DFT results

With PBE, we obtain for Ni2In-type NiMnGe (-1% biaxial strain parallel to (0001)) a theoretical E_g of 0.00 eV.
With vdW-DF-cx, we obtain for hexagonal Ni₂SeS (P6̄m2, #187) ([11̄00] axis strained uniaxially by +2%) a theoretical E_g of 0.00 eV.
In experiments on BiNaS2 (alloy, Fm-3m), the band gap is 1.4 eV (nanostructure, optical absorption). Calculations on rhombohedral BiNaS₂ (R3̄m, #166) with PBE0@PBE yield a theoretical E_g of 2.72 eV.
In the lab, HfO2 (monoclinic, P21/c) shows a band gap of 5.7 eV. With GW (G0W0@PBE), we obtain for rutile HfO₂ a theoretical E_g of 5.70 eV.
Calculations on rhombohedral AlGaAsSb (R3m, #160) (-1% biaxial strain parallel to (101̄0)) with HSE06@PBE yield a theoretical E_g of 1.02 eV.
With PBE, we obtain for CrB-type CaSi (external pressure of 6 GPa) a theoretical E_g of 0.00 eV.
Calculations on Bi3SbTe6 (R3m) (-2.4% biaxial strain in the (0001) plane) with PBE+D3(BJ) yield a theoretical E_g of 0.26 eV.
Calculations on tetragonal Hf₂CaSrO₆ (I4̄2m, #121) with PBE yield a theoretical E_g of 4.21 eV.
Experimentally, InAs0.50Sb0.50 (alloy, zinc blende, F-43m) has a band gap of 0.11 eV (film, 5 K, magneto-infrared transmission). With HSE03+SOC, we obtain for tetragonal In₂AsSb (P4̄m2, #115) (in the In₂PSb lattice) (remark: doubtful: so small a gap may close between the k-points) a theoretical E_g of 0.09 eV.
Calculations on rhombohedral SnGe₆Si (R3m, #160) (+2% biaxial strain parallel to (112̄0)) with PBEsol yield a theoretical E_g of 0.00 eV.
With PBEsol, we obtain for rhombohedral SnCu₂Ag (R3̄m, #166) (external pressure of 1.5 GPa) a theoretical E_g of 0.00 eV.
With GFN1-xTB (tight binding), we obtain for an ultrathin sheet of MoWS₄ (+1.5% uniaxial strain along the shortest lattice vector) a theoretical E_g of 1.57 eV.
Calculations on tetragonal SnTiPb₂O₆ (I4/m, #87) (+1% biaxial strain in (110), no Poisson relaxation) with LDA yield a theoretical E_g of 2.20 eV.
Calculations on YAlS3 (R-3c) with GW (G0W0@PBE) yield a theoretical E_g of 2.48 eV.
With AM05, we obtain for cubic Pb₂LiO₆I (Fm3̄m, #225) (-3% biaxial strain parallel to (111)) a theoretical E_g of 2.08 eV.
Experiment gives MgTe (β, wurtzite, P63mc) at ambient pressure a band gap of 3.49 eV (direct). Calculations on wurtzite MgTe (external pressure of 1.5 GPa) with PBE yield a theoretical E_g of 2.55 eV.
With PBEsol, we obtain for tetragonal CoF₂ (P4₂/mnm, #136) (remark: doubtful: the gap is so narrow that the bands may be crossed or inverted) a theoretical E_g of 0.05 eV.
With r2SCAN, we obtain for rhombohedral Al₂PSb (R3m, #160) (under +3.6% shear between [11̄00] and [112̄0]) a theoretical E_g of 0.54 eV.
Calculations on trigonal Y₂GaN₃ (P3m1, #156) with HSE06@PBE yield a theoretical E_g of 1.49 eV.
With PBE, we obtain for monoclinic FeCrB₈ (P2/m, #10) (+2.4% biaxial strain parallel to (001)) a theoretical E_g of 0.00 eV.
Calculations on In2AlP2Sb (Imm2) with PBE0 yield a theoretical E_g of 1.63 eV.
In the lab, unstrained In2Ge2O7 (C2/m) shows a band gap of 4.43 eV. Calculations on In2Ge2O7 (Fd-3m) (+1% biaxial strain in the (110) plane) with PBEsol0 yield a theoretical E_g of 3.61 eV.
Calculations on InGaAl2O6 (R3) (at 5 GPa) with GW (G0W0@PBE) yield a theoretical E_g of 5.45 eV.
Calculations on orthorhombic AlGaInN₃ (Imm2, #44) with GW (G0W0@PBE) yield a theoretical E_g of 1.94 eV.
With HSE06@PBE, we obtain for tetragonal ZrHfGeSiO₈ (I4̄, #82) a theoretical E_g of 6.23 eV.
Calculations on monoclinic Bi₂Sb₂Se₃Te₃ (Cm, #8) (external pressure of 4.5 GPa) with r2SCAN+D4 yield a theoretical E_g of 0.20 eV.
When unstrained CuAgS (room-temperature orthorhombic (beta), Cmc21) is measured, the band gap is 1.25 eV (powder, 300 K, diffuse reflectance). Calculations on orthorhombic CuAgS (Cmcm, #63) (-1.2% biaxial strain parallel to (010)) with HSE06 (remark: doubtful: the step to a band edge, which was taken from another method's bands, may not hold here) yield a theoretical E_g of 0.88 eV.
With PBE0@PBE, we obtain for an ultrathin sheet of GaTe a theoretical E_g of 2.69 eV.
With PBE, we obtain for rhombohedral AlGa₂InO₆ (R3, #146) a theoretical E_g of 2.73 eV.
With PBEsol, we obtain for an ultrathin sheet of WSeTe (strained -2% along both in-plane axes) a theoretical E_g of 1.39 eV.
When Se (P3221) is measured, the band gap is 1.8 eV (298 K). Calculations on trigonal Se (P3221) with PBE+D3 (remark: doubtful: it relaxed to a cell whose proportions differ from the given one's by over 8%) yield a theoretical E_g of 0.54 eV.
Calculations on tetragonal SnNiCoSi (P4mm, #99) (-1% biaxial strain parallel to (001)) with PBEsol+SOC yield a theoretical E_g of 0.00 eV.